Calculated properties

crystal & symmetry & system & theory & remark & result & measured \\
\hline
NbSe2 & P63/mmc & sheet, 2 layers & LDA & - & cleavage energy 0.4 J m⁻² & - \\
yttrium scandium indium nitride YScInN$_3$ & I4mm & (110) surface, 4.7 Å film & PBEsol & - & calculated lowest direct bandgap 0.609 eV & - \\
Fe-Sn compound Fe$_3$Sn & P6$_3$/mmc & (0001) surface, 6.4 Å film & PBEsol & - & magnetic moment 1.7 μ_B/atom & - \\
EuGeN$_2$ & P3m1 & - & PBEsol & - & magnetic moment 1.7 μ_B/atom & - \\
3R-WS2 & R3m & sheet, 1 layer & HSE06 & - & calculated VBM–CBM gap 2.4 eV & WS2 (R3m): band gap 2.56 eV (film, 1 layer, UPS and inverse photoemission) \\
Ga$_3$InSe$_3$S & P3m1 & Cd$_\text{In}$ defect, under +2% of biaxial strain in the (0001) plane (on the ordered crystal's own axes), 1 in 4 & revPBE+D3(BJ) & doubtful: it includes the strain energy of another functional's geometry & substitution energy E$_{sub}$ 0.9 eV & - \\
orthorhombic PdSe$_2$ (100) surface & - & 12.6 Å film & PBE & - & workfunction 4.9 eV & PdSe2 (puckered pentagonal layered, Pbca): work function 4.88 eV (film, 20 layers, Kelvin probe force microscopy) \\
ScAlCO & R-3m & P substituting for C, 1 in 8 & LDA & doubtful: it includes the strain energy of another functional's geometry & substitution energy E$_{sub}$ 0.0 eV & - \\
titanium nitride TiN & I4/mmm & under -1% of biaxial strain in the (001) plane & PBEsol & - & a 2.945 angstrom; length of lattice vector c 4.220 angstrom & - \\
Li$_4$SrCTe (11$\bar{2}$0) surface & R3m & 8.5 Å film & HSE06 & doubtful: the cells may differ in a second way, such as a distortion that only some of them made, so their differences needn't come from the stated change & calculated lowest direct bandgap 0.475 eV & - \\
Sc2SnO5 & Cmcm & (001) surface, 15.7 Å film & PET-MAD-S 1.6 (machine-learned potential) & - & E$_{surf}$ 1.5 J m⁻² & - \\
lithium manganese cobalt phosphide Li$_2$MnCoP$_2$ & P$\bar{4}$m2 & - & PBE & - & mean atomic volume 13 Å3/atom & - \\
InBAsP (100) surface & Pmn2$_1$ & 5.5 Å film & PBEsol & - & CBM depth below vacuum 4.8 eV & - \\
ordered Sc$_{0.5}$Ga$_{0.5}$N (11$\bar{2}$0) surface & P3m1 & 10.2 Å film & PBE & - & calculated VBM–CBM gap 1.9 eV & - \\
3R-MoSSe & R3m & sheet, 3 layers & HSEsol & doubtful & CBM depth below vacuum 5.3 eV & - \\
rock-salt NbC & Fm-3m & - & LDA & doubtful: it includes the strain energy of another functional's geometry & formation enthalpy -0.6 eV atom⁻¹ & formation enthalpy -140.7 kJ/mol (298 K) \\
Ru-Rh-Al compound RuRhAl$_2$ & P4/mmm & (110) surface, 6.3 Å film & r2SCAN & - & workfunction 4.7 eV & - \\
strontium aluminum silicide SrAl$_2$Si$_2$ & P$\bar{3}$m1 & (11$\bar{2}$0) surface, 4.2 Å film & PBE+D4 & - & calculated VBM–CBM gap 0.7 eV & - \\
AlPO$_4$ & I$\bar{4}$ & Ga$_\text{Al}$ defect, 1 in 5 & PBEsol & - & substitution energy E$_{sub}$ 3.1 eV & - \\
MoGeSi (100) surface & I4mm & 4.9 Å film & PBE & - & DOS within ~0.2 eV of E$_F$ 0.933 states/eV per atom & - \\
Ga$_2$In$_2$PAs$_3$ & R3m & Ge$_\text{As}$ defect (next to 1 Ga and 3 In), 16.7% Ge & LDA & doubtful & net spin magnetization integrated over the cell 0.000 μB; maximum spin magnetic moment on a single atom 0.000 μB & - \\
alpha-cristobalite SiO$_2$ & - & - & HSE06@PBE & - & calculated VBM–CBM gap 7.3 eV & SiO2 (amorphous, fused silica): band gap 9.0 eV (298 K) \\
LaSc2BiO6 & R3 & - & PBEsol & - & ε(0) 37 & - \\
Au2As2P & C2/m & - & LDA & doubtful: it includes the strain energy of another functional's geometry & excess enthalpy over a mechanical mixture of C2/m Au$_2$P$_3$ and C2/m Au$_2$As$_3$ 65.27 meV per atom & - \\
TaNbN & P3m1 & Bi substituting for Nb, 1 in 9 & PBEsol & - & DOS within ~0.4 eV of E$_F$ 0.484 states/eV per atom & - \\
ordered Al$_{0.75}$Ga$_{0.25}$Te & - & 2D sheet & SCAN & doubtful: it includes the strain energy of another functional's geometry & mixing energy relative to isostructural AlTe and GaTe sheets -9.173 meV per atom & - \\
Zr-Ni-Zn compound ZrNi$_4$Zn & F$\bar{4}$3m & neutral Ni$_\text{Zr}$ defect, 24-atom cell, from the pure elements & PBEsol & - & E$_{form}$ 3.3 eV & - \\
tantalum niobium silicide Ta$_2$NbSi$_6$ & C222 & - & PBE & - & mean atomic volume 15 Å3/atom & - \\
magnesium calcium oxide MgCaO$_2$ & R$\bar{3}$m & (10$\bar{1}$0) surface, 4.6 Å film & PBE & - & valence band maximum below the vacuum level 3.1 eV & - \\
Ga$_3$PAs$_2$ (11$\bar{2}$0) surface & P3m1 & 3.9 Å film & PBEsol & - & valence band maximum below the vacuum level 5.3 eV & - \\
SnSSe & Pm & - & PBE+D3(BJ) & - & mean atomic volume 24 Å3/atom & - \\
RuAl2 & Fddd & - & r2SCAN & - & a 4.704 angstrom; lattice parameter b 7.977 angstrom; length of lattice vector c 8.781 angstrom & a = 4.715 Å (on the paper's own axes) \\